Computed values

Task: estimate the DFT (PBE) result for a (100)-oriented orthorhombic Ge1 Ni1 Si1 Ti1 surface (Pmn21, #31) (5.8 Å film).
Answer: workfunction 4.44 eV

Task: estimate the DFT (PBE) result for a (11-20)-oriented trigonal C4 Ge1 Si3 Sn2 surface (P3m1, #156) (6.9 Å film).
Answer: conduction band minimum below the vacuum level 4.37 eV

Task: estimate the DFT (PBE) result for a (100)-oriented tetragonal Cu1 Hf1 Zr1 surface (I4mm, #107) (7.9 Å film).
Answer: workfunction 3.11 eV

Q: What does HSE06@PBE give for a (001)-oriented B1 RbCl surface (9.8 Å film)?
A: The calculated energy gap is 6.05 eV.
When bulk RbCl (Fm-3m) is measured, the band gap is 8.5 eV.

Q: What does r2SCAN meta-GGA give for a (010)-oriented orthorhombic Mo1 Nb1 W2 surface (Cmm2, #35) (6.7 Å film) (remark: doubtful: it includes the strain energy of another functional's geometry)?
A: The E_surf is 3.19 J m-2.

Q: What does SevenNet-0 (machine-learned potential) give for trigonal In1 N2 Y1 (P3m1, #156)?
A: The Hill-averaged shear modulus GH is 31.97 GPa, the VRH Young's modulus is 86.88 GPa, the elastic constant C11 is 176.2 GPa, the elastic constant C12 is 96.47 GPa, the elastic constant C13 is 91.06 GPa and the elastic constant C33 is 93.92 GPa.

Q: What does PET-OMAD-S (machine-learned potential) give for the (100) surface of TiPdSi2 (Pmn21) (9.8 Å film)?
A: The E_surf is 1.38 J m-2.

Task: estimate the r2SCAN meta-GGA result for the (010) surface of HfVO4 (Cmmm) (6.6 Å film).
Answer: average nearest-neighbor distance ⟨dNN⟩ 1.905 Å, distance between the top and bottom atomic planes of the slab 5.865 Å and smallest interatomic separation 1.815 Å

Task: estimate the PBE+D3(BJ) result for a neutral vacancy on the S sublattice (site 2 of 3) in hexagonal Mo3 S6 Ta1 Te2 (P-6m2, #187) (36-atom cell).
Answer: avg. 1NN radial relaxation around the defect (+ outward, − inward) 0.188 Å and maximum host-atom displacement Δr_max 0.449 Å

Task: estimate the r2SCAN meta-GGA result for a (110)-oriented film of Na2 Te1 (about 8 Å thick).
Answer: VBM depth below vacuum 4.76 eV

Task: estimate the PET-OMat-S (machine-learned potential) result for a (010)-oriented orthorhombic Ag1 W4 surface (Fmmm, #69) (4.5 Å film).
Answer: E_surf 2.29 J m-2

Task: estimate the DFT-LDA result for a (11-20)-oriented rhombohedral Ag1 Cr1 Se1 Te1 surface (R3m, #160) (3.8 Å film).
Answer: average nearest-neighbor distance ⟨dNN⟩ 2.469 Å, distance between the top and bottom atomic planes of the slab 2.407 Å and smallest interatomic separation 2.374 Å

Task: estimate the MACE-MPA-0 (machine-learned potential) result for Cd at the In position in trigonal Al1 As3 B1 In1 (P3m1, #156) (1 in 4).
Answer: energy of substitution 0.16 eV

Task: estimate the DFT (PBEsol) result for a neutral Sb-on-As antisite in monoclinic As1 S2 Sb2 (C2/m, #12) (30-atom cell) (remark: doubtful: the average over energy may be far from the value at the Fermi level itself, and can even change the other way).
Answer: electronic density of states near the Fermi level (within about 0.4 eV) 0.059 states/eV per atom

Q: What does DFT (PBE) give for dhcp Co?
A: The cell volume per atom is 10.8 A^3/atom.
Experimentally, Co (Fm-3m) has a volume of 11.17 Å³/atom (diffraction).

Q: What does PBE+D3(BJ) give for a 2D sheet of monoclinic Cl2 Hf1 N2 Zr1 (C2/m, #12) (2 layers)?
A: The conduction band minimum below the vacuum level is 4.54 eV.

Q: What does DFT (PBEsol) give for the (11-20) surface of HfTaNbC3 (P3m1) (4.8 Å film)?
A: The E_surf is 3.80 J m-2.

Q: What does AM05 give for a (010)-oriented orthorhombic Ge2 Hf1 Ti1 surface (Amm2, #38) (7.6 Å film) (remark: doubtful: it includes the strain energy of another functional's geometry)?
A: The E_surf is 1.82 J m-2.

Task: estimate the MACE-MPA-0 (machine-learned potential) result for monoclinic Ge2 Hf1 O8 Zr1 (Pm, #6).
Answer: compression modulus 92 GPa

Task: estimate the HSE06+D3(BJ) result for the (100) surface of theta-Al2O3 (C2/m) (17.4 Å film).
Answer: VBM depth below vacuum 8.13 eV

Q: What does DFT-LDA give for a (11-20)-oriented trigonal As1 B4 N2 P1 surface (P3m1, #156) (5.9 Å film) (remark: doubtful: the cells may differ in a second way, such as a distortion that only some of them made, so their differences needn't come from the stated change)?
A: The VBM depth below vacuum is 5.46 eV.

Q: What does optB88-vdW give for a 2D sheet of rhombohedral Ga2 Se1 Te1 (R3m, #160) (1 layer) (remark: doubtful)?
A: The VBM depth below vacuum is 5.17 eV.

Task: estimate the DFT (PBE) result for a neutral vacancy on the O sublattice (next to 1 Ir and 2 Ru) in orthorhombic Ir1 O8 Ru2 W1 (Cmmm, #65) (24-atom cell, from the pure elements) (remark: doubtful: it includes the strain energy of another functional's geometry).
Answer: formation enthalpy 3.06 eV

Q: What does MACE-MPA-0 (machine-learned potential) give for rhombohedral S1 Sb1 Sc1 Te2 (R3m, #160) (remark: doubtful: it includes the strain energy of another functional's geometry)?
A: The formation energy is -0.76 eV/atom.

Q: What does r²SCAN+rVV10 give for a (11-20)-oriented rhombohedral Mg1 S3 Zn2 surface (R3m, #160) (7.7 Å film) (remark: doubtful: it includes the strain energy of another functional's geometry)?
A: The E_surf is 0.65 J m-2.

Task: estimate the DFT-LDA result for a (110)-oriented film of Cs1 I1 (about 11 Å thick, with Rb for the outermost Cs).
Answer: conduction band minimum below the vacuum level 2.37 eV

Task: estimate the DFT (PBE) result for a (11-20)-oriented hexagonal CdS surface (6.3 Å film).
Answer: VBM depth below vacuum 6.09 eV
Measurements on CdS (P63mc) find an ionisation energy of 7.26 eV (photoemission).

Task: estimate the PBE+D3 result for a 2D sheet of S3 Sb4 Se3.
Answer: formation energy -0.18 eV/atom

Q: What does PET-MAD-S 1.6+D3(BJ) (machine-learned potential) give for MgSnPbBr6 (P312)?
A: The S-wave velocity of the polycrystalline material is 1.609 km/s and the elastic-constant Debye temperature TD is 170.0 K.

Q: What does PET-OMat-S (machine-learned potential) give for orthorhombic As1 In2 P1 (Pmn21, #31)?
A: The compression modulus is 53 GPa.

Q: What does DFT (PBEsol) give for a (10-10)-oriented film of Ga1 Ti2 (about 8 Å thick, with Sn for the outermost Ga)?
A: The workfunction is 4.33 eV.

Task: estimate the HSE06@PBE result for a (010)-oriented orthorhombic Mg4 O5 Zn1 surface (Immm, #71) (8.4 Å film).
Answer: calculated minimum direct band gap 4.496 eV